First-principles data

| compound | symmetry | system | measured | theory | result |
|---|---|---|---|---|---|
| α-SnS | #62 | -0.8% (001) biaxial strain | unstrained SnS (orthorhombic, Pnma): smallest direct gap 1.3 eV (bulk) | r2SCAN | calculated minimum direct band gap 1.458 eV |
| C<sub>10</sub>H<sub>8</sub>BrN<sub>3</sub>O<sub>2</sub> | #11 | +1% (001) biaxial strain | - | HSE06+D3(BJ) | calculated minimum direct band gap 3.372 eV |
| chalcopyrite ZnSnAs<sub>2</sub> | - | uniaxially strained by +2.4% along [110], zero transverse strain | unstrained ZnSnAs2 (I-42d): band gap 0.7 eV (polycrystal, thermal gap from Arrhenius slope of high-temperature conductivity) | HSE06 | calculated minimum direct band gap 0.524 eV; ΔE vs. the undeformed cell 5.006 meV atom⁻¹; uniaxial stress σ (positive in tension) 2.658 GPa |
| ZrSe<sub>3</sub> | #63 | at a pressure of 1 GPa | - | HSE06+D3(BJ) | calculated minimum direct band gap 1.251 eV |